DFT results

Crystal, Symmetry, System, Theory, Result, measured
AlKTe2, "I-42d, no. 122", -, "PBEsol, harmonic", "softest optical mode frequency at q = 0 in GGA-PBEsol (negative if unstable) 33 1/cm; highest zone-centre vibrational frequency in PBEsol neglecting LO–TO splitting 332 1/cm; lowest cell-doubling zone-boundary phonon frequency from PBEsol (imaginary frequencies given as negative) -24 1/cm; largest imaginary phonon frequency from PBEsol (shown as negative, 0 if none) -24 1/cm; highest phonon frequency calculated with PBEsol 354 1/cm", -
Na3KS4, "P-6m2, no. 187", -, r2SCAN meta-GGA, calculated density 2.04 g cm⁻³; energy relative to competing phases 66 meV per atom; crystal binding energy relative to isolated atoms 2.96 eV/atom, -
In4Se3S, R3m, -, r²SCAN+rVV10, enthalpy of formation -0.66 eV/atom, -
CaHSeI, "C2/m, no. 12", -, r²SCAN+rVV10, K0 18 GPa, -
VSbO4, Cc, start: r²SCAN, G₀W₀@r²SCAN, lowest direct r2SCAN+G0W0 bandgap 3.12 eV; smallest vertical gap minus band gap by single-shot GW on r2SCAN orbitals 0.32 eV, -
Sn2Pd2Mg, "P-3m1, no. 164", "wavelength: 633, thickness: 10", "PBEsol, from the optical spectrum", ħω_p (Drude) 4.79 eV, -
Sn2P2Se6 (tin selenohypodiphosphate), "P21/c, no. 14", -, r²SCAN+rVV10, V/N 25.9 Å^3/atom, volume = 25.23 Å³/atom (diffraction)
Tc2LuSi2, "I4/mmm, no. 139", -, r2SCAN meta-GGA, calculated density 8.52 g cm⁻³; energy relative to competing phases 89 meV per atom; crystal binding energy relative to isolated atoms 5.86 eV/atom; Fermi-level density of states 0.86 per eV per atom, -
La2MgNi2, P4/mbm, -, r2SCAN meta-GGA, V/N 22.6 Å^3/atom, -
A15 triniobium aluminide, "Pm-3n, no. 223", -, DFT-LDA, TDDFT absorption depth at 30.4 nm 8.6 nm; TDDFT absorption depth at 58.4 nm 20.4 nm; reflectivity at 30.4 nm (TDDFT) 2.5 %; reflectivity at 58.4 nm (TDDFT) 11.0 %, -
KBiO2, C2/c, temperature: 300, "Boltzmann equation in PET-MAD, on a structure that the potential relaxed and DFT didn't", "Tr(κL)/3 at 300 K (BTE, ML interatomic potential) 1.96 W/m·K; lattice contribution to the thermal conductivity at 300 K, maximum over all directions (Boltzmann transport, machine-learnt potential) 3.20 W/m·K; MLIP-BTE phonon thermal conductivity at 300 K, minimised over all directions 1.06 W/m·K; anisotropy factor κ_lat(max)/κ_lat(min) at T = 300 K from the BTE with MLIP force constants 3.01; isotropic average of κl at 300 K in the absence of isotopic disorder (MLFF-based Boltzmann transport calculation) 1.96 W/m·K; phonon ⟨Γ/ω⟩ at 300 K (MLIP, BTE) 5.0 %", -
K2LiCuF6, Fm-3m, -, r2SCAN meta-GGA, V/N 12.3 Å^3/atom, -
Li11O8P, "P-42m, no. 111", -, r2SCAN meta-GGA, calculated density 2.24 g cm⁻³; energy relative to competing phases 164 meV per atom; crystal binding energy relative to isolated atoms 4.23 eV/atom, -
CuSeS, Pca21, -, r2SCAN meta-GGA, enthalpy of formation -0.14 eV/atom, -
NaSr3N, P63/mmc, -, r²SCAN+rVV10, enthalpy of formation -0.43 eV/atom, -
B2 lithium auride, -, -, r2SCAN meta-GGA, calculated density 11.44 g cm⁻³; energy relative to competing phases -32 meV per atom; crystal binding energy relative to isolated atoms 3.03 eV/atom; Fermi-level density of states 0.22 per eV per atom, -